Calculated properties

YAsS (010) surface in Pnma, No. 62, 3.8 Å thick film | SCAN+rVV10 | valence band maximum below the vacuum level 5.41 eV
Sn9Y2Sr in P4/mmm, No. 123, Sc-on-Y substitution, substitution level 1/4 | r²SCAN | unit cell dimension a 4.768 Å | lattice constant c 13.94 Å | average of the 12 shortest interatomic distances from the doping site 3.265 Å | relative change in mean atomic volume -0.961 %
Ga3Pd4Ca2Si in P-4m2, No. 115, Pt-on-Pd substitution (site 1 of 3), dopant: Pt, 12.5% | optB88-vdW | electronic density of states near the Fermi level (within about 0.4 eV) 0.504 states/eV per atom
NiIr3La2 in R-3m, No. 166 | N12 | formation energy -0.66 eV/atom
Co3IrRu3 in P3m1, No. 156 | GGA-PBEsol | elastic constant C13 164.6 GPa | elastic constant C33 528.9 GPa | elastic constant C44 129.4 GPa | largest atomic spin magnetic moment 1.729 Bohr magnetons | isotropic Poisson ratio (VRH) 0.273
GaPdY2 (110) surface in P4/mmm, No. 123, 12.4 Å thick film | N12 (remark: doubtful) | electronic density of states near the Fermi level (within about 0.2 eV) 0.703 states/eV per atom
ZnAgPt2Sc4 in R-3m, No. 166, neutral vacancy on the Zn sublattice, 32-atom supercell, referenced to the pure elements | GGA-PBEsol | ΔEf 0.85 eV
β-molybdenum digermanide in I4/mmm, No. 139, Na-on-Ge substitution, substitution level 1/18 | r²SCAN | electronic density of states near the Fermi level (within about 0.4 eV) 0.367 states/eV per atom
Rh2Pt9Au in P4/mmm, neutral N interstitial, 24-atom cell, from the pure elements | GGA-PBEsol | ΔEf 2.02 eV
Ga2Ag5Ba (010) surface in Immm, No. 71, 11.3 Å thick film | HSE06 | E_vac − EF 3.50 eV
zinc tin trioxide (010) surface in Pnc2, No. 30, 3.9 Å thick film | r²SCAN | computed electronic band gap 1.17 eV; vs experiment: bulk ZnSnO3 (R-3): optical gap 3.7 eV (at an unstated temperature, by optical absorption)
VNb3 (110) surface in Fm-3m, No. 225, 4.5 Å thick film | PET-MAD-S 1.6 (machine-learned potential) | surface formation energy 2.33 J/m²